DFT results

GeScGaTe₄ [R3m, #160]
functional: rev-vdW-DF2
enthalpy of formation: -0.51 eV/atom

NbTi3Si2Ge2 [Pmmm], +2.25% uniaxial strain along [010]
functional: DFT-PBEsol
lattice parameter a: 3.602 Å
b-axis lattice constant: 4.585 Å
c-axis lattice parameter: 7.462 Å
theoretical density: 5.901 g/cm3
avg. NN distance r_NN: 2.585 Å
minimum first-shell distance around Si: 2.592 Å

LaCo₂As₂ [I4/mmm, #139], under biaxial strain of +3% in the (001) plane, other dimensions fixed
functional: DFT (LDA)
remark: doubtful: it includes the strain energy of another functional's geometry
E(ε) − E(0): 48.30 meV atom⁻¹

BSb [F-43m]
functional: DFT-r2SCAN
static ε_r: 11.4

TlBr, sheet, +3.2% biaxial strain in its plane
functional: DFT (LDA)
E(ε) − E(0): 9.717 meV atom⁻¹
mean in-plane stress (σ_xx + σ_yy)/2 (negative in compression): 0.931 N/m

CrMo₅N₆ [P3̄m1, #164]
functional: PET-OMat-S (machine-learned potential)
volume: 9.8 Å³ per atom

Sc3GaO6 [R3], at 20 GPa
functional: r²SCAN+D3(BJ)-ATM
computed min. direct gap: 4.981 eV

WSiC₂ [P6₃mc, #186], (0001)-plane biaxial strain: -2%
functional: MACE-MPA-0 (machine-learned potential)
volume: 11.2 Å³ per atom

CaSbO₃ [Pm3̄m, #221], lattice parameters set to SrSbO₃ values
functional: DFT-PBE
electronic DOS in a window of about ±0.2 eV centered on the Fermi energy: 0.144 states/eV per atom

Mn₃Ni₆InGa₂ [P3̄m1, #164], (0001)-plane biaxial strain: +2.4%
functional: DFT-PBEsol
electronic DOS in a window of about ±0.4 eV centered on the Fermi energy: 0.698 states/eV per atom
spin polarization P close to the Fermi level: -28.54 %
maximum local spin moment: 3.499 Bohr magnetons

CrCTe [Pmn21], -1% biaxial strain in the (010) plane
functional: DFT (LDA)
net magnetization: 0.73 μB/atom

YCdInO4 [R3m], on the lattice of ScCdInO4
functional: DFT (LDA)
computed band gap E_g: 1.25 eV

Pb₂SiN₂Cl₂ [C2/m, #12]
functional: DFT-PBE
hole conductivity effective mass (directional harmonic mean): 1.326 m_0

PbSnSTe [P4/mmm]
functional: revTPSS
elastic stiffness constant C44: 13.17 GPa
VRH Poisson's ratio: 0.267
aggregate compressional wave velocity V_P: 3.500 km s⁻¹
v_t (polycrystal): 1.975 km s⁻¹
Debye temperature from elastic constants: 211.4 K

In₅NP₄ [R3m, #160]
functional: DFT-PBE
computed band gap E_g: 0.00 eV

Ti₄Cr₄CN₇ [Amm2, #38]
functional: DFT-PBE
remark: doubtful
net magnetization: 0.58 μB/atom

tellurium-I, under uniaxial strain of -2% in the [11̄00] direction
functional: r²SCAN+D4
volume: 34.6 Å³ per atom
experimental value: unstrained Te (P3221): volume 33.77 Å³/atom (diffraction)

InB₃N₄ [Imm2, #44], pressure: 3 GPa
functional: rVV10
electronic DOS in a window of about ±0.2 eV centered on the Fermi energy: 0.090 states/eV per atom

Ge₅C₃ [P4̄3m, #215]
functional: DFT-PBEsol
min. optical phonon freq. at Γ (imag. as negative): 133.8 1/cm

ordered PbS₀.₂Se₀.₂Te₀.₆ [I4mm, #107]
functional: DFT-PBE
enthalpy of formation: -0.44 eV/atom

Zr2TiGeO8 [Cm]
functional: SevenNet-0 (machine-learned potential)
volume: 13.7 Å³ per atom

ordered InP₀.₂As₀.₈ [R3m, #160]
functional: PBE+D4
remark: doubtful
elastic stiffness constant C44: 22.65 GPa
VRH Poisson's ratio: 0.303
Vickers hardness (empirical model): 3.835 GPa
aggregate compressional wave velocity V_P: 4.107 km s⁻¹
v_t (polycrystal): 2.182 km s⁻¹
Debye temperature from elastic constants: 238.6 K

SnZrN₂ [Ima2, #46]
functional: DFT-PBEsol
lattice parameter a: 6.004 Å
b-axis lattice constant: 8.019 Å
c-axis lattice parameter: 5.616 Å
theoretical density: 5.845 g/cm3
avg. NN distance r_NN: 2.092 Å

rocksalt niobium carbide
functional: DFT-PBEsol
electronic DOS in a window of about ±0.2 eV centered on the Fermi energy: 0.360 states/eV per atom
Fermi-surface average of v_F: 8.177 10⁵ m/s
polycrystalline shear modulus in the Voigt-Reuss-Hill approximation: 214.3 GPa
VRH-averaged elastic modulus E: 526.0 GPa
elastic stiffness constant C11: 715.3 GPa
elastic stiffness constant C12: 124.4 GPa
experimental value: shear modulus 200 GPa (cubic, 293 K), Young's modulus 580 GPa, C11 620 GPa (rock salt, single crystal), C12 200 GPa (rock salt, single crystal)